First-principles data

PET-MAD-S 1.6+D3(BJ) (machine-learned potential) run on HHgCl3 (#2), 1.5 GPa (remark: without LO-TO splitting) finished: top optical phonon = 2596 cm⁻¹
DFT (LDA) run on Cu2CrS4 (#111), biaxially strained by -2% in the (001) plane (remark: without LO-TO splitting) finished: top optical phonon = 501 cm⁻¹
DFT-PBEsol run on MgRh5 (#155), 12 GPa (remark: without LO-TO splitting) finished: top optical phonon = 363 cm⁻¹
SG4 run on FrCdCl3 (#221), +0.75% [110]/[001] shear strain (remark: without LO-TO splitting) finished: top optical phonon = 221 cm⁻¹
DFT (r2SCAN) run on Te (#148) (remark: without LO-TO splitting) finished: top optical phonon = 140 cm⁻¹ [experiment: Te (P3221): highest zone-centre phonon = 141 cm⁻¹ (Raman at room temperature)]
PET-OMat-S (machine-learned potential) run on Mn4Pd3Ni (#123) (remark: without LO-TO splitting) finished: top optical phonon = 228 cm⁻¹
rVV10 run on AuRhF4 (#65) (remark: without LO-TO splitting) finished: top optical phonon = 472 cm⁻¹
DFT (LDA) run on CaAuMgSi2 (#119) (remark: without LO-TO splitting) finished: top optical phonon = 477 cm⁻¹
PET-MAD-S 1.6 (machine-learned potential) run on ordered Sn0.0625Ge0.75Si0.1875 (#156), biaxially strained by -3% in the (0001) plane (remark: without LO-TO splitting) finished: top optical phonon = 413 cm⁻¹
r²SCAN+D3(BJ)-ATM run on Li2CdI4 (#111), biaxially strained by -1.2% in the (001) plane (remark: without LO-TO splitting) finished: top optical phonon = 313 cm⁻¹
DFT-PBEsol run on CrSnO2 (#194), biaxially strained by +0.75% in the (11-20) plane (remark: without LO-TO splitting) finished: top optical phonon = 539 cm⁻¹
DFT-PBEsol run on ordered Mg0.25Cd0.5Hg0.25Te (#38) (remark: without LO-TO splitting) finished: top optical phonon = 250 cm⁻¹
PET-OMat-S (machine-learned potential) run on TaW2Mo5 (#139) (remark: without LO-TO splitting) finished: top optical phonon = 257 cm⁻¹
HSE06+D3 run on BrCl (#63), biaxially strained by -0.5% in the (100) plane (remark: without LO-TO splitting) finished: top optical phonon = 298 cm⁻¹
DFT-PBEsol run on Ba2ScO3F (P4/nmm) (remark: without LO-TO splitting) finished: top optical phonon = 588 cm⁻¹
DFT-PBEsol run on ordered GaP0.6As0.4 (#119) (remark: without LO-TO splitting) finished: top optical phonon = 370 cm⁻¹
DFT (LDA) run on 1T-PdSe2 (P-3m1), +1.5% shear strain between [0001] and [1-100] (remark: without LO-TO splitting) finished: top optical phonon = 233 cm⁻¹ [experiment: unstrained PdSe2 (orthorhombic puckered pentagonal layered, Pbca): highest zone-centre phonon = 271.5 cm⁻¹ (300 K, Raman)]
DFT-PBEsol run on BaSr2MgO (#123) (remark: without LO-TO splitting) finished: top optical phonon = 200 cm⁻¹
DFT-PBEsol run on ZnGdPtGe2 (#119), lattice parameters set to MgGdPtGe2 values (remark: without LO-TO splitting) finished: top optical phonon = 242 cm⁻¹
PET-OMAD-S (machine-learned potential) run on WRh (#123) (remark: without LO-TO splitting) finished: top optical phonon = 189 cm⁻¹
rev-vdW-DF2 run on AgZn2AlTe4 (#121) (remark: without LO-TO splitting) finished: top optical phonon = 295 cm⁻¹
rigid-ion Morse (force field) run on Ruddlesden-Popper Sr2TiO4 (#139), under biaxial strain of +1.5% in the (110) plane, other dimensions fixed (remark: without LO-TO splitting) finished: top optical phonon = 676 cm⁻¹ [experiment: unstrained Sr2TiO4 (I4/mmm): highest zone-centre phonon = 578 cm⁻¹ (powder, Raman)]
PET-MAD-S 1.6 (machine-learned potential) run on RbLiZrF6 (#149) (remark: without LO-TO splitting) finished: top optical phonon = 569 cm⁻¹
DFT-PBEsol run on NaGaO2 (#122) (remark: without LO-TO splitting) finished: top optical phonon = 710 cm⁻¹